Computed values

Ba2AgSbO6 (I4/m) was studied in HSE06, where its cell length a equals 5.585 Å and its lattice constant c equals 9.305 Å. Within r²SCAN, Zr_Ta in Mg2TaN3 (No. 12) (1-in-6 replacement) is found to have a cell length a of 5.378 Å, a unit cell dimension b of 9.295 Å, a lattice constant c of 5.367 Å, an average distance from the impurity site to the 6 nearest atoms of 2.185 Å and a volume change per atom of 1.288 %. I substituting for S in Hg5S2Te3 (I-4m2) (1 in 10) was studied in r²SCAN, where its cell length a equals 4.519 Å, its lattice constant c equals 31.55 Å, its average distance from the impurity site to the 4 nearest atoms equals 3.215 Å and its volume change per atom equals 2.223 %. Na_Sr (4-fold site) in SrHfO3 (No. 63) (25% Na doping) was studied in r²SCAN, where its cell length a equals 8.121 Å, its unit cell dimension b equals 8.185 Å, its lattice constant c equals 8.174 Å, its average distance from the impurity site to the 4 nearest atoms equals 2.536 Å and its volume change per atom equals -0.702 %. Ta_Nb (site 1 of 2) in Nb4W5Mo (No. 123) (6.25% Ta doping) was studied in r²SCAN, where its cell length a equals 3.211 Å, its lattice constant c equals 16.10 Å, its average distance from the impurity site to the 8 nearest atoms equals 2.794 Å and its volume change per atom equals 0.079 %. Sn substituting for Zn in MgCdZn2O4 (Amm2) (1 in 8) was studied in r²SCAN, where its cell length a equals 3.333 Å, its unit cell dimension b equals 7.909 Å, its lattice constant c equals 8.259 Å, its average distance from the impurity site to the 4 nearest atoms equals 2.153 Å and its volume change per atom equals 0.753 %. Within PBEsol, NbMoCo4 (P-3m1) is found to have a cell length a of 4.655 Å, a lattice constant c of 7.617 Å, a volumetric mass density of 9.866 g/cm^3, an average nearest-neighbor distance of 2.434 Å and a shortest nearest-neighbor distance of 2.307 Å. MgMn2SnO6 (No. 146) was studied in r²SCAN, where its cell length a equals 5.153 Å and its lattice constant c equals 14.00 Å. Zn_Al (10-fold site) in NiAl2 (No. 139) (1-in-20 replacement) was studied in r²SCAN, where its cell length a equals 3.997 Å, its lattice constant c equals 11.19 Å, its average distance from the impurity site to the 10 nearest atoms equals 2.682 Å and its volume change per atom equals -0.028 %. Fe_Mn (site 3 of 4) in Zr3TaMn8 (No. 8) (1-in-24 replacement) was studied in PBEsol, where its cell length a equals 8.461 Å, its unit cell dimension b equals 4.851 Å, its lattice constant c equals 8.397 Å, its average distance from the impurity site to the 6 nearest atoms equals 2.438 Å and its volume change per atom equals -0.029 %. Zr_Ti in TiWNiCu (No. 99) (12.5% Zr doping) was studied in PBEsol, where its cell length a equals 2.658 Å, its lattice constant c equals 7.569 Å, its average distance from the impurity site to the 12 nearest atoms equals 2.714 Å and its volume change per atom equals 1.203 %. Li_Zn in Rb2ZnGeSe4 (No. 121) (1-in-4 replacement) was studied in r²SCAN, where its cell length a equals 8.259 Å, its lattice constant c equals 6.699 Å, its average distance from the impurity site to the 4 nearest atoms equals 2.651 Å and its volume change per atom equals 0.316 %. Within r2SCAN+D3(BJ), Hf3SnSe8 (No. 10) is found to have a cell length a of 6.247 Å, a unit cell dimension b of 7.569 Å and a lattice constant c of 6.537 Å. Li substituting for Na in Na3Ca3InP4 (P63mc) (1 in 12) was studied in r²SCAN, where its cell length a equals 9.360 Å, its lattice constant c equals 7.098 Å, its average distance from the impurity site to the 6 nearest atoms equals 2.965 Å and its volume change per atom equals -0.858 %. Within r²SCAN, KAuSe (Cmcm) is found to have a cell length a of 6.511 Å, a unit cell dimension b of 8.130 Å and a lattice constant c of 6.803 Å. In the lab, KAuSe (Cmcm) shows a = 6.494, b = 8.107, c = 6.672 Å (diffraction, on the paper's own axes). MnBiO4 (Cmmm) was studied in r²SCAN, where its cell length a equals 6.618 Å, its unit cell dimension b equals 6.647 Å and its lattice constant c equals 3.263 Å. Ag2PdO2 (No. 71) was studied in r²SCAN, where its cell length a equals 3.014 Å, its unit cell dimension b equals 4.557 Å and its lattice constant c equals 9.933 Å. Measurements on it find a = 3.008, b = 4.555, c = 9.898 Å (diffraction, on the paper's own axes). Within r²SCAN, Sc_Y (site 1 of 3) in monoclinic Y2O3 (1-in-18 replacement) is found to have a cell length a of 13.93 Å, a unit cell dimension b of 3.477 Å, a lattice constant c of 8.583 Å and a volume change per atom of -0.931 %. Within r²SCAN, Bi_S (site 1 of 4) in CdHgSSe (No. 8) (1-in-8 replacement) is found to have a cell length a of 28.39 Å, a unit cell dimension b of 4.324 Å, a lattice constant c of 7.345 Å, an average distance from the impurity site to the 4 nearest atoms of 2.815 Å and a volume change per atom of 2.490 %. CaCuO2 (Cmmm) was studied in r²SCAN, where its cell length a equals 6.711 Å, its unit cell dimension b equals 9.234 Å, its lattice constant c equals 3.101 Å, its volumetric mass density equals 4.688 g/cm^3, its average nearest-neighbor distance equals 2.018 Å and its average distance between Cu and its 2 nearest neighbours equals 1.914 Å. Within HSE06, Rh_Sc in delafossite ScCuO2 (No. 166) (1-in-7 replacement) is found to have a cell length a of 3.194 Å, a lattice constant c of 17.10 Å, an average distance from the impurity site to the 6 nearest atoms of 2.070 Å and a volume change per atom of -1.499 %. Within r²SCAN, 2H-BaNiO3 (P63/mmc) is found to have a cell length a of 5.648 Å and a lattice constant c of 4.784 Å. Experiment gives it a = 5.635, c = 4.804 Å (hexagonal, powder X-ray diffraction). Ga_Sb (8-fold site) in La3TiSb5 (No. 193) (1-in-20 replacement) was studied in r²SCAN, where its cell length a equals 9.564 Å, its lattice constant c equals 6.335 Å, its average distance from the impurity site to the 8 nearest atoms equals 3.321 Å and its volume change per atom equals -0.813 %. CaPb2Te3 (No. 71) was studied in HSE06, where its cell length a equals 4.581 Å, its unit cell dimension b equals 6.476 Å, its lattice constant c equals 13.78 Å, its volumetric mass density equals 6.802 g/cm^3, its average nearest-neighbor distance equals 3.223 Å and its shortest nearest-neighbor distance equals 3.208 Å. HgZn2SeTe2 (No. 119) was studied in PBEsol, where its cell length a equals 4.293 Å and its lattice constant c equals 18.25 Å. Z-phase NbCrN was studied in r²SCAN, where its cell length a equals 3.007 Å, its lattice constant c equals 7.365 Å, its volumetric mass density equals 7.922 g/cm^3, its average nearest-neighbor distance equals 2.076 Å and its shortest nearest-neighbor distance equals 2.040 Å. When it is measured, a = 3.037, c = 7.391 Å (Z-phase). Within PBEsol, Sb substituting for N (next to 2 Ge and 1 Hf) in HfGeN2O (Cm) (1 in 14) is found to have a cell length a of 11.57 Å, a unit cell dimension b of 3.307 Å, a lattice constant c of 5.339 Å, an average distance from the impurity site to the 3 nearest atoms of 2.673 Å and a volume change per atom of 2.652 %. Bi substituting for Se in Cu2HgSnSe2Te2 (C2) (1 in 8) was studied in r²SCAN, where its cell length a equals 13.48 Å, its unit cell dimension b equals 6.077 Å, its lattice constant c equals 6.057 Å, its average distance from the impurity site to the 4 nearest atoms equals 2.731 Å and its volume change per atom equals 1.611 %. Pd_Ir (site 4 of 4) in VIr8Ni2 (No. 2) (1-in-24 replacement) was studied in r²SCAN, where its cell length a equals 3.786 Å, its unit cell dimension b equals 5.998 Å, its lattice constant c equals 7.054 Å, its average distance from the impurity site to the 12 nearest atoms equals 2.698 Å and its volume change per atom equals 0.074 %. P substituting for S (site 1 of 2) in Ba2CaB2S6 (C2/m) (1 in 18) was studied in r²SCAN, where its cell length a equals 11.55 Å, its unit cell dimension b equals 6.594 Å, its lattice constant c equals 8.025 Å, its d_avg (doped site to nearest atom) equals 1.837 Å and its volume change per atom equals 0.795 %. Within r²SCAN, NaSc2BiO6 (No. 146) is found to have a cell length a of 5.482 Å and a lattice constant c of 14.69 Å. Within r²SCAN, Ga_Pb in La5Pb3S (No. 193) (1-in-12 replacement) is found to have a cell length a of 9.633 Å, a lattice constant c of 7.174 Å, an average distance from the impurity site to the 13 nearest atoms of 3.678 Å and a volume change per atom of -0.536 %.